[r²SCAN+rVV10] CoMo3 (space group Immm), +0.5% uniaxial strain along [001]: theoretical band gap E_g = 0.00 eV
[HISS] GaAl5As5Sb (space group P3m1, trigonal): theoretical band gap E_g = 1.28 eV
[HISS] RuTaCN (space group Amm2, orthorhombic): theoretical band gap E_g = 0.00 eV
[HSE06] MoAgCu2 (space group Pmm2, orthorhombic): theoretical band gap E_g = 0.00 eV
[r²SCAN] B3PSb2 (space group P3m1, trigonal): theoretical band gap E_g = 0.62 eV
[HSE06+D3(BJ)] AsFCl2 (space group Cm, monoclinic), at 6 GPa: theoretical band gap E_g = 3.98 eV
[r²SCAN] L12 Ni3Mn (space group Pm-3m, cubic): theoretical band gap E_g = 0.00 eV; vs measured: band gap 0 eV (ordered fcc, metallic, no gap)
[HSE06] In2AlGaSe6 (space group P1), at 2 GPa: theoretical band gap E_g = 1.96 eV
[OFR2] Ga2AlBSb4 (space group P3m1): theoretical band gap E_g = 0.00 eV
[LDA] Sr2CuZnO4 (space group P4/mmm, tetragonal), +2% biaxial strain in the (001) plane: theoretical band gap E_g = 0.00 eV
[HSE06] ordered PbGe0.5Sn0.5 (space group P3m1, trigonal), -2.4% biaxial strain in the (0001) plane, other dimensions held: theoretical band gap E_g = 0.00 eV
[HSE12s] ordered Pd4Te0.5S0.5 (space group P-4, tetragonal): theoretical band gap E_g = 0.00 eV
[DD-r²SCANH] ordered Cs0.4Li0.6H (space group C2/m, monoclinic): theoretical band gap E_g = 5.12 eV
[HSE06] KAg2BiCl6 (space group R-3, rhombohedral): theoretical band gap E_g = 4.51 eV
[evGW0@PBEsol] LiSbTe2 (space group R-3m): theoretical band gap E_g = 1.15 eV
[GGA-PBEsol] zirconium mononitride (ZrN) (space group P-62m, hexagonal), +2.4% biaxial strain in the (0001) plane, other dimensions held: theoretical band gap E_g = 0.00 eV; vs measured: unstrained ZrN (Fm-3m): band gap 0 eV (a metal, no gap)
[HSE06] ordered Ba0.5Ca0.5S (space group R-3m, rhombohedral), +1.6% biaxial strain in the (0001) plane: theoretical band gap E_g = 3.06 eV
[HSE06] HfInS2 (space group R-3m, rhombohedral): theoretical band gap E_g = 0.00 eV
[HSE06] FeO (space group P42/mmc), on the lattice of CuO (remark: doubtful): theoretical band gap E_g = 0.54 eV
[HSE06] Ba2SrS3 (space group Immm, orthorhombic): theoretical band gap E_g = 3.16 eV
[PBE0] ordered AlP0.4As0.6 (space group I-4m2, tetragonal), -2% biaxial strain in the (110) plane: theoretical band gap E_g = 2.61 eV
[HSE06] Al2SiSe (space group I-42d, tetragonal): theoretical band gap E_g = 1.80 eV
[HSEsol] Y2SnS (space group R-3m, rhombohedral): theoretical band gap E_g = 0.00 eV
[HISS+SOC] BeCdO2 (space group Pmn21, orthorhombic): theoretical band gap E_g = 3.74 eV